Calculated properties

1. HfNbSi₂C₄ [P3m1, No. 156], 1:1 superlattice: PET-OMat-S (machine-learned potential) volume 12.9 Å³/atom
2. InAlN₂ [P3m1, No. 156]: DFT-PBEsol volume 12.9 Å³/atom
3. Li₂HfTa [Pmm2, No. 25]: PET-OMAD-S (machine-learned potential) volume 18.5 Å³/atom
4. calcium bromide chloride [F4̄3m, No. 216], 1:1 superlattice: DFT-r2SCAN volume 27.7 Å³/atom
5. omega-tungsten diboride: PET-MAD-S 1.6 (machine-learned potential) volume 9.1 Å³/atom; vs experiment: volume = 8.91 Å³/atom (diffraction)
6. HfTiPdZn [P4/mmm], 2 + 2 superlattice: MACE-MPA-0 (machine-learned potential) volume 17.0 Å³/atom
7. ScAlN₂ [P4/mmm, No. 123]: DFT-PBEsol volume 9.9 Å³/atom
8. In₂Al₂As₃Sb [C2, No. 5]: PET-MAD-S 1.6 (machine-learned potential) volume 27.0 Å³/atom
9. ZnCdSeTe [P-4m2], 2 + 2 superlattice: DFT-PBEsol volume 27.8 Å³/atom
10. CrMo [Cmmm, No. 65], 1:1 superlattice: DFT-r2SCAN volume 13.6 Å³/atom
11. La₄Sb₂F₄BrCl [Pmm2, No. 25], 1:1 superlattice: DFT-PBE volume 22.9 Å³/atom
12. Pd₂AgSn [Fm3̄m, No. 225]: DFT-PBE volume 17.3 Å³/atom
13. K₂Cu₂MnCdS₄ [P4̄m2, No. 115], 2:2 superlattice: MACE-MPA-0 (machine-learned potential) volume 22.5 Å³/atom
14. Ga₂AsP [P2/m, No. 10], 1:1 superlattice: PBE+D3 volume 22.4 Å³/atom
15. HfZnCd [Pma2, No. 28], 2:2 superlattice: PET-OMat-S (machine-learned potential) volume 18.9 Å³/atom
16. CuNi [P4/mmm, No. 123], 3:3 superlattice: PET-OMat-S (machine-learned potential) volume 11.2 Å³/atom